formula  symmetry  system  method  remark  result  measured
NbPdSi  I4mm  -  PBEsol  -  elastic constant C13 157.7 GPa; elastic constant C33 297.1 GPa; elastic constant C44 95.06 GPa; Drude plasma energy (mean over directions) 4.023 eV; Drude plasma energy (in the basal plane) 4.546 eV; Drude plasma energy (along c) 2.687 eV  -
Ga2NP  Pmm2  -  r2SCAN  -  density 4.986 g/cm³; mean distance to the nearest neighbour 2.075 Å; lattice constant a 3.515 Å; lattice constant b 10.77 Å; lattice constant c 4.867 Å; mean distance from the Ga site to its first shell of neighbours 2.116 Å  -
BeAu2SnS4  I-4  -  optB88-vdW  -  volume 21 Å³/atom  -
K2AlO2F  P-3m1  -  LDA  -  mean electron mass 0.44 m_e  -
ordered AlP0.5As0.5  R3m  ε_biax = +0.75% in the (0001) plane  PET-OMat-S+D3(BJ) (machine-learned potential)  -  volume 22 Å³/atom  -
ordered Mg0.2Zn0.8O  R3m  -  r2SCAN  doubtful  lattice thermal conductivity along the c axis at 300 K 24.11 W/(m K)  -
GeSi2  I41/amd  ε_biax = +0.8% in the (001) plane  Tersoff (force field)  -  volume 21 Å³/atom  -
LaIrGe  I41md  -  r2SCAN  -  volume 23 Å³/atom  -
ordered AlSb0.25P0.75  Amm2  -  PET-OMat-S+D3(BJ) (machine-learned potential)  -  energy of formation -0.4 eV/atom  -
MgHg5SSe5  Cm  -  PBEsol  -  calculated band gap 0.0 eV  -
ZrNbSn  I4/mmm  ε_biax = +3% in the (110) plane  r2SCAN  without LO-TO splitting  top optical phonon 229 cm-1  -
VTaO5  C2/c  -  HISS  -  calculated band gap 4.6 eV  -
silver gallium ditelluride  I-42d  -  HSE06  -  density 5.817 g/cm³; mean distance to the nearest neighbour 2.681 Å; lattice constant a 6.381 Å; lattice constant c 12.14 Å; mean distance from Te to its 4 nearest neighbours 2.721 Å  density = 6.05 g/cm³ (chalcopyrite, X-ray), a = 6.288, c = 11.94 Å
YAgTe2  P3m1  -  r2SCAN  -  energy of formation -1.1 eV/atom  -
Ga2Al2BAs5  R3m  -  TASK  -  hole mass (harmonic mean over directions) 0.178 m_e  -
IrCu2Al4  Cmmm  -  r2SCAN+SOC  -  density of states within about 0.2 eV of the Fermi level 0.221 states/eV per atom  -
calcium fluosilicate  Fm-3m  -  LDA  doubtful  hole mass (harmonic mean over directions) 4.342 m_e  -
Y6AlGaSe4  C2/m  ε_biax = +0.5% in the (001) plane  PBEsol  without LO-TO splitting  top optical phonon 296 cm-1  -
Mo2IrNi  P4/mmm  -  r2SCAN+rVV10  -  energy of formation -0.1 eV/atom  -
YNbO4  P2/c  -2.4% uniaxial strain along [100]  CHGNet 0.3.0 (machine-learned potential)  without LO-TO splitting  top optical phonon 739 cm-1  unstrained YNbO4 (M fergusonite (monoclinic), C2/c): highest zone-centre phonon = 832 cm⁻¹ (Raman-active modes only, Raman spectroscopy)
Ta3W2Cu  P4/mmm  -  SOGGA11  -  volume 17 Å³/atom  -
NaCa2PO  P4/mmm  -  PBEsol  doubtful  mean electronic relative permittivity 7.496; long-wavelength refractive index (mean over directions) 2.738  -
ordered Hf0.5Zr1.5Pd  P4mm  under 8 GPa pressure  r2SCAN  -  lowest optical phonon at the zone centre (negative if imaginary) 75.39 cm⁻¹  -
BS  P-3m1  -  HSE06+D3  without LO-TO splitting  top optical phonon 1062 cm-1  BS (rhombohedral layered r-BS, R-3m): highest zone-centre phonon = 1041 cm⁻¹ (powder, Raman scattering)
RbNaLiAs  R3m  -  PET-OMat-S (machine-learned potential)  -  elastic constant C44 3.12 GPa; Poisson's ratio (Hill average) 0.279; longitudinal speed of sound in a polycrystal 3.066 km/s; transverse speed of sound in a polycrystal 1.697 km/s; elastic Debye temperature 178.8 K  -
ordered InP0.8Sb0.2  Imm2  -  r2SCAN+D4  -  hole mass (harmonic mean over directions) 0.306 m_e  -
InGa2Al3As4Sb2  Cm  uniaxial strain ∥ [100]: +3%, transverse dimensions constant  PBEsol  without LO-TO splitting  top optical phonon 337 cm-1  -
K2MgGeSeS3  Cm  -  MS-B86bl  -  mean electron mass 0.85 m_e  -
LaOsH6  R-3m  -  PBEsol  doubtful: the result may have an error that comes from the set-up or the analysis  largest spin moment on one atom 0.290 μB  -
ordered Cd0.25Hg0.75Te  I-42m  under 1 GPa pressure  LDA  without LO-TO splitting  top optical phonon 165 cm-1  -
PdNiSi2  P4/mmm  lattice fixed to that of PdNiGa2  r2SCAN  -  mean distance to the nearest neighbour 2.534 Å; mean distance from the Si site to its 13 nearest neighbours 2.704 Å  -
AuCuInGaTe4  I-4  -  PBEsol  without LO-TO splitting  top optical phonon 199 cm-1  -